Computed values

Task: estimate the PBEsol+DMFT result for CuF3 [C2/m] (-2.4% biaxial strain in the (001) plane, other dimensions held).
Answer: computed E_gap 4.52 eV

Task: estimate the r2SCAN+SOC result for Sc3Mn2Pd [P4/mmm].
Answer: computed E_gap 0.00 eV

Q: What does r2SCAN+SOC give for Al8Ta3Y [No. 160] (at the lattice parameters of YZr3Al8)?
A: The computed E_gap is 0.00 eV.

Q: What does HSE12s give for LiNbO3-type zinc metagermanate [No. 161] (+5.4% shear, axes [1-100] and [11-20])?
A: The computed E_gap is 4.09 eV.

Q: What does HSE give for GaV4Ge [No. 123]?
A: The computed E_gap is 0.00 eV.

Q: What does HSE give for Mg3Nb2O8 [C2/m] (-4.5% uniaxial strain along [001])?
A: The computed E_gap is 6.08 eV.

Q: What does GW (G₀W₀@HSE06) give for AuBiS2 [R-3m] (-0.75% biaxial strain in the (0001) plane)?
A: The computed E_gap is 1.47 eV.

Q: What does HSE give for CuPd2In [No. 225]?
A: The computed E_gap is 0.00 eV.

Q: What does HSE03 give for AlGa2P2As [No. 164] (at p = 6 GPa)?
A: The computed E_gap is 0.00 eV.

Task: estimate the HISS result for KCsBrI [No. 160].
Answer: computed E_gap 5.23 eV

Q: What does GGA-PBEsol give for B3N2P [I-4m2] (at 5 GPa)?
A: The computed E_gap is 1.05 eV.

Q: What does RS-DDH give for Tl2HSBr [No. 11] (under uniaxial strain of +1% in the [100] direction)?
A: The computed E_gap is 2.71 eV.

Task: estimate the r2SCAN0 result for YRhTe [F-43m] (-2.4% biaxial strain in the (111) plane, other dimensions held).
Answer: computed E_gap 1.83 eV

Task: estimate the rVV10 result for NbCuAg [P63/mmc].
Answer: computed E_gap 0.00 eV

Task: estimate the optB88-vdW result for dicalcium cuprate [No. 71] (under uniaxial strain of -2% in the [100] direction).
Answer: computed E_gap 0.00 eV
Measurements on unstrained Ca2CuO3 (Immm) find a band gap of 1.7 eV (electron spectroscopy).

Task: estimate the HSE result for Ga3Y6In2Si [No. 107].
Answer: computed E_gap 0.00 eV